Calculated properties

compound & space group & case & functional & remark & result & measured \\
\hline
Ti4IrAu & P4/mmm & - & PET-MAD-S 1.6 (machine-learned potential) & - & elastic stiffness coefficient c44 105.1 GPa; ν (Hill average) 0.304; polycrystalline longitudinal elastic wave velocity vl 4.630 km s⁻¹; S-wave velocity of the polycrystalline material 2.456 km s⁻¹; Debye temperature ΘD from the average sound velocity 322.2 K & - \\
C14 Laves phase ScTc2 & P63/mmc & (10-10) surface, 4.5 Å film & GAM & - & density of electronic states g(E) within roughly 0.2 eV on either side of the Fermi level 1.567 states/eV per atom & - \\
orthorhombic Ti3Pt2PdZn2Al & Amm2 & - & r2SCAN meta-GGA & - & density of electronic states g(E) within roughly 0.4 eV on either side of the Fermi level 0.614 states/eV per atom & - \\
SnPt3S4Se4 & Cm & sheet, 1 layer & HSE06+D3(BJ) & - & theoretical band gap Eg 1.77 eV & - \\
rhombohedral In3Te2(11-20) surface & R-3m & film thickness 6.5 Å & HSE06 hybrid DFT & - & theoretical band gap Eg 0.00 eV & - \\
Hf5Ti2C7 & C2/m & neutral Hf vacancy (site 1 of 3), 42-atom cell, from the pure elements & HSE06 hybrid DFT & doubtful: it includes the strain energy of another functional's geometry & E_f 10.68 eV & - \\
orthorhombic IrNi2CuAl4 & Pmm2 & neutral Cu antisite on the Ir site (Cu_Ir) (next to 8 Al, 3 Cu and 3 Ir), calculated in a cell of 32 atoms & BEEF-vdW & - & density of electronic states g(E) within roughly 0.4 eV on either side of the Fermi level 0.323 states/eV per atom & - \\
Ti3VO8 & P2/m & - & r2SCAN+D3(BJ) & doubtful & theoretical largest energy gap near the Fermi level 0.580 eV & - \\
MgZn5S5Se & Cm & neutral Zn vacancy (site 1 of 5), 36-atom cell & DFT-LDA & doubtful: the moment doesn't fit the electron count, so bands are partly filled on this k-mesh & total magnetic moment per cell 0.840 μ_B; maximum site-projected spin moment 0.177 μ_B & - \\
delta-GaSe & - & Cd-for-Ga substitution (Cd_Ga) (site 2 of 4), Cd doping level: 12.5% & HSE06+D3(BJ) & doubtful: the moment doesn't fit the electron count, so bands are partly filled on this k-mesh & theoretical largest energy gap near the Fermi level 1.077 eV; theoretical HOMO-LUMO energy gap ΔEHL 0.000 eV; total magnetic moment per cell 0.625 μ_B; maximum site-projected spin moment 0.247 μ_B & GaSe (P63mc): band gap = 3.0 eV (film, 2 layers, 77 K, scanning tunnelling spectroscopy) \\
orthorhombic CdGeAsP & I2_12_12_1 & - & r2SCAN+rVV10 & - & optical absorption threshold at 10 per micron 1.776 eV; reflectance R at λ = 589 nm 42.71 %; real refractive index (589 nm) 4.161; optical extinction coefficient at a wavelength of 589 nm 1.555; real refractive index (193 nm) 1.445; optical extinction coefficient at a wavelength of 193 nm 2.397 & - \\
monoclinic Ga6N3P2As & Pm & neutral N-site vacancy (V_N) (site 3 of 3), calculated in a cell of 24 atoms & GGA-PBEsol & - & density of electronic states g(E) within roughly 0.4 eV on either side of the Fermi level 0.152 states/eV per atom & - \\
Tl2ZrS3 & P21/m & neutral S vacancy (3-fold site), 24-atom cell, from the pure elements & PET-OMat-S (machine-learned potential) & doubtful: it includes the strain energy of another functional's geometry & E_f 3.36 eV & - \\
orthorhombic NbTi3O8 & Pmm2 & neutral Nb antisite on the Ti site (Nb_Ti) (site 3 of 3), calculated in a cell of 24 atoms & r2SCAN+SOC & - & density of electronic states g(E) within roughly 0.4 eV on either side of the Fermi level 0.510 states/eV per atom & - \\
tetragonal RuPd8 & I4/mmm & - & PET-OMat-S (machine-learned potential) & - & incompressibility 150 GPa & - \\
Mo2S2SeTe & C2/m & - & TASK & - & hole conductivity effective mass (directional harmonic mean) 1.101 m0 & - \\
tetragonal Ag3AsS4(1 0 0) surface & I-42m & film thickness 5.6 Å & HSE06 hybrid DFT & - & average distance from each atom to its closest neighbor 2.261 angstrom; film thickness measured between the outermost atomic centers 5.441 angstrom; closest atom–atom distance 2.120 angstrom & - \\
monoclinic Pt2Se3Te & P2/m & two-dimensional crystal, 1L & HSE06 hybrid DFT & - & theoretical Eg^dir 1.378 eV & - \\
Ti3FeAl3Si2 & P31m & neutral Si vacancy, 27-atom cell & r2SCAN meta-GGA & - & mean outward NN displacement Δr around the defect -0.021 angstrom; largest host-atom relaxation distance 0.191 angstrom & - \\
tetragonal EuAu2Ge2(1 0 0) surface & I4/mmm & film thickness 6.6 Å & HISS & - & theoretical band gap Eg 0.00 eV & - \\
monoclinic Ca3Pd2Au7 & C2/m & - & PET-MAD-S 1.6 (machine-learned potential) & - & min. optical phonon freq. at Γ (imag. as negative) 39.55 cm-1 & - \\
hexagonal HfZrAsP & P-6m2 & neutral Hf-site vacancy (V_Hf), calculated in a cell of 32 atoms & optB88-vdW & - & density of electronic states g(E) within roughly 0.4 eV on either side of the Fermi level 0.374 states/eV per atom & - \\
orthorhombic InGaPSb(1 0 0) surface & Pmm2 & film thickness 18.9 Å & sX-LDA & - & theoretical band gap Eg 0.55 eV & - \\
monoclinic Cu2HfS2Se(0 0 1) surface & C2/m & film thickness 19.9 Å & r2SCAN meta-GGA & - & VBM depth below vacuum 4.64 eV & - \\